Computed values

| Crystal | Space group | Case | Functional | Result | observed |
|---|---|---|---|---|---|
| BiAgPo2 | Pnma | - | r2SCAN+rVV10 | elastic shear modulus 13 GPa; E 36 GPa | - |
| Rh3CdB | Pm-3m | - | DFT-PBE | volume 14.2 Å³/atom | - |
| Mn4YB | P6/mmm | - | DFT-r2SCAN | magnetic moment per atom 0.81 μB/atom | - |
| AlGeS | R-3m | start: HSE06 | GW (G0W0 from HSE06) | calculated band gap 1.49 eV | - |
| VNaF6 | R-3 | - | r2SCAN+U | theoretical density 2.74 g/cm^3; E_compound − E_competing phases -101 meV per atom | - |
| AlInCu2Te4 | I-4 | - | r2SCAN+rVV10 | magnetic moment per atom 0.00 μB/atom | - |
| Cu5LuS4 | Pmc2_1 | - | DFT-r2SCAN | theoretical density 6.36 g/cm^3; E_compound − E_competing phases 42 meV per atom; cohesive energy Ec 4.28 eV/atom | Cu5LuS4 (hexagonal Cu5RTe4 type): density 5.77 g/cm³ (direct density measurement) |
| Li2CN2 | P4_2/mnm | - | DFT-r2SCAN | volume 10.7 Å³/atom | Li2CN2 (I4/mmm): volume 11.78 Å³/atom (diffraction) |
| ScSiTe3 | R-3 | - | DFT-HSE06 | calculated smallest direct band-gap energy Eg,dir 1.77 eV | - |
| CsAg2P4 | I4/mmm | - | DFT-r2SCAN | theoretical density 4.82 g/cm^3; E_compound − E_competing phases 67 meV per atom; cohesive energy Ec 3.07 eV/atom; total density of states (TDOS) at EF 0.23 per eV per atom | - |
| KLi2AlF6 | P63/m | - | DFT-r2SCAN | theoretical density 2.47 g/cm^3; E_compound − E_competing phases 21 meV per atom; cohesive energy Ec 4.75 eV/atom | - |
| VC2 | P6/mmm | NM calculation | DFT-PBE | volume 8.3 Å³/atom | - |
| HfICl | C2/m | - | DFT-HSE06 | calculated smallest direct band-gap energy Eg,dir 1.34 eV | - |
| beta-Co2As2O7 | - | - | PBEsol+DMFT at 600 K | relative DMFT spectral weight of the magnetic ions at the poorer gap edge (taken as 0 for no gap or a gap set by a wide band) 0.0 %; DMFT average long-lived local moment per Co atom 2.9 μ_B | - |
| Be2Rb2O3 | R-3c | - | r2SCAN+rVV10 | heat of formation -2.29 eV/atom | - |
| CoRh2Ge | I4/mmm | - | DFT-r2SCAN | largest atomic magnetic moment 2.04 μ_B; saturation magnetization 0.63 T; magnitude of the spin polarization at the Fermi level 12 %; energetic preference for ferromagnetism over the lowest-lying alternative ordering 92 meV per magnetic atom | - |
| HfTlO2F | Pnma | - | r2SCAN+rVV10 | magnetic moment per atom 0.00 μB/atom | - |
| B2 NiSi | Pm-3m | - | DFT-PBE | theoretical density 6.31 g/cm^3; cohesive energy Ec 4.93 eV/atom; total density of states (TDOS) at EF 0.29 per eV per atom | NiSi (B31 (MnP type), Pnma): density 5.86 g/cm³ |
| SrLaO2Br | Cmmm | - | r2SCAN+D3 | theoretical density 5.03 g/cm^3; E_compound − E_competing phases 24 meV per atom | - |
| ZnCuLaAs2 | Cm | - | DFT-HSE06 | calculated smallest direct band-gap energy Eg,dir 1.12 eV | - |
| Sc2ZnS4 | Fd-3m | - | DD-r2SCANH with spin-orbit coupling | difference between the lowest direct and fundamental band gaps (E_dir − Eg) in DD-r2SCANH 0.00 eV | - |
| TaRuRb2O6 | Imm2 | - | r2SCAN+rVV10 | heat of formation -2.12 eV/atom | - |
| AlGaN2 | P3m1 | - | DFT-HSE06 | magnetic moment per atom 0.00 μB/atom | - |
| HgIr3B2 | P6/mmm | - | DFT-r2SCAN | theoretical density 16.74 g/cm^3; cohesive energy Ec 5.71 eV/atom; total density of states (TDOS) at EF 0.23 per eV per atom | - |
| TcNiO3 | R32 | transition: Néel | PBE force theorem, mean field | MFA Néel temperature from force-theorem Jij 844 K | - |
| AcLaS3 | Pnma | - | r2SCAN+rVV10 | energy change ΔE on giving off solid S 2.90 eV/atom; weight loss as sulfur in the first decomposition step 3.5 % | - |
| Au6EuSi3 | C2/m | - | the learned potential PET-OMATPES, at its own relaxed structure and not DFT's | equilibrium volume predicted by a machine-learned interatomic potential 19.60 Å³/atom; MLIP formation energy of the MLIP-relaxed structure -0.305 eV/atom; distance to the convex hull for the structure optimised solely with a machine-learnt potential 19 meV per atom | - |
| γ-MnO2H | P2_1/c | - | r2SCAN+U | volume 8.7 Å³/atom | volume 8.45 Å³/atom (diffraction) |
| CrCs2F4 | C2/m | - | r2SCAN+U | theoretical density 4.12 g/cm^3; E_compound − E_competing phases 84 meV per atom | - |
| TlHgN3O6 | R3 | - | DFT-r2SCAN | magnetic moment per atom 0.00 μB/atom | - |
| AuAgTl2Te4 | I-42m | - | HSEsol | magnetic moment per atom 0.00 μB/atom | - |
| AuCsClF2 | I4/mmm | - | DFT-r2SCAN | heat of formation -1.68 eV/atom | - |